Crystal & Symmetry & System & observed & Functional & Remark & Result \\
\hline
stannic oxide & I-42d, no. 122 & - & SnO2 (P42/mnm): Poisson's ratio 0.29 (298 K), longitudinal speed of sound 7.046 km/s (single crystal, Voigt-Reuss-Hill average of ultrasonic elastic constants); SnO2 (rutile, P42/mnm): transverse speed of sound 3.818 km/s (298 K, Hill average from single-crystal constants, ultrasonic pulse), Debye temperature 563 K & DFT (LDA) & doubtful: it relaxed to a cell whose proportions differ from the given one's by over 8% & c$_{33}$ 6.12 GPa; c$_{44}$ 1.41 GPa; Voigt-Reuss-Hill Poisson ratio ν$_{VRH}$ 0.326; polycrystalline longitudinal sound velocity 1.853 km s⁻¹; polycrystalline shear wave velocity 0.942 km s⁻¹; Debye temperature Θ$_D$ from the average sound velocity 114.6 K \\
Cr1 Pt12 & Im-3, no. 204 & - & - & DFT-HSE06 & not the ground state & computed energy gap 0.00 eV \\
InAlP2 & P3m1 & - & - & PET-OMat-S (machine-learned potential) & - & formation energy -0.40 eV per atom \\
Cs2Li4ReO6 & P-3m1 & on the lattice of Cs2Li4UO6 & - & DFT-HSE06 & - & mean nearest-neighbour distance 2.171 Å; average Re-site bond length (6 nearest neighbors) 1.931 Å \\
Ba2 Ni1 Pt1 Se6 & P-3m1, no. 164 & - & - & DFT-HSE06 & - & average DOS within approximately ±0.2 eV of the Fermi level 0.135 states/eV per atom \\
C2 N2 Nb3 V1 & P3m1, no. 156 & - & - & GAM & - & formation energy -0.05 eV per atom \\
CaTiP2O8 & C2/m & - & - & DFT-HSE06 & - & computed energy gap 4.08 eV \\
Au1 Na1 S1 & P6$_3$/mmc, no. 194 & - & - & DFT-PBEsol & doubtful & c-axis length 8.085 Å \\
Na2 Se4 Sn1 Zn1 & I-42m, no. 121 & ordered I-42m structure with 100% unlike-atom pairs & - & DFT-r2SCAN & - & V/N 24.3 A^3/atom \\
HfVF6 & Fm-3m & - & - & DFT-HSE06 & - & highest spin moment of any atom 2.716 μB \\
Be5 Fe1 & F-43m, no. 216 & -1.5% uniaxial deformation along [001] & - & PET-OMat-S (machine-learned potential) & - & strain energy E$_s$ 0.973 meV per atom; uniaxial stress (tension positive) -2.516 GPa \\
disodium tellurate & I4/mmm, no. 139 & - & Na2TeO4 (phase not stated): formation enthalpy -1309 kJ/mol & DFT-r2SCAN & - & formation energy -1.53 eV per atom \\
Ag2 Au1 Pd1 Si6 & P2, no. 3 & - & - & SCAN+rVV10 & doubtful: it includes the strain energy of another functional's geometry & formation energy 0.15 eV per atom \\
hafnium orthosilicate & Cmmm, no. 65 & - & HfSiO4 (I41/amd): volume 10.73 Å³/atom (diffraction) & DFT-r2SCAN & - & V/N 10.1 A^3/atom \\
Ge1 O4 Ti1 & I-4, no. 82 & +0.75% equibiaxial strain in (001) & - & DFT-PBEsol & - & V/N 21.3 A^3/atom \\
Fe6PtGe & P4/mmm & - & - & DFT-PBEsol & - & formation energy -0.08 eV per atom \\
quadruple perovskite YCr$_4$Cu$_3$O$_{12}$ & - & - & - & PBEsol+DMFT & - & max. long-lived d moment (PM state) 2.238 μB; maximum instantaneous local moment of a d shell 2.602 μB \\
diphosphorus trisulfide & P2$_1$/m, no. 11 & - & - & r2SCAN+D3(BJ) & - & V/N 20.0 A^3/atom \\
Al1 Nd2 Ni4 Si3 & P-4m2, no. 115 & - & - & PET-OMat-S (machine-learned potential) & - & formation energy -0.77 eV per atom \\
Sc2HfPd & P4/mmm & - & - & DFT-r2SCAN & - & average DOS within approximately ±0.2 eV of the Fermi level 1.113 states/eV per atom; average band velocity magnitude at E$_F$ 2.952 10⁵ m/s; G$_H$ 41.59 GPa; Young's modulus (Voigt–Reuss–Hill average) 108.6 GPa; c$_{11}$ 163.9 GPa; c$_{12}$ 59.07 GPa \\
Sc1 Se5 & Cmcm, no. 63 & - & - & HSE06+D3(BJ) & doubtful: it includes the strain energy of another functional's geometry & formation energy -0.68 eV per atom \\
Br6 Pd1 Sr1 & R-3, no. 148 & [1-100] axis strained by +2%, remaining dimensions unchanged & - & DFT-r2SCAN & - & strain energy E$_s$ 1.101 meV per atom; uniaxial stress (tension positive) 0.648 GPa \\
Hf1 Pt2 Se3 Te3 & P3m1, no. 156 & - & - & r2SCAN+D3(BJ) & - & V/N 24.5 A^3/atom \\
Nb1 O5 Ta1 & Cm, no. 8 & +4.5% shear deformation between [001] and [010] & - & MGGAC & - & computed minimum direct energy gap 3.668 eV \\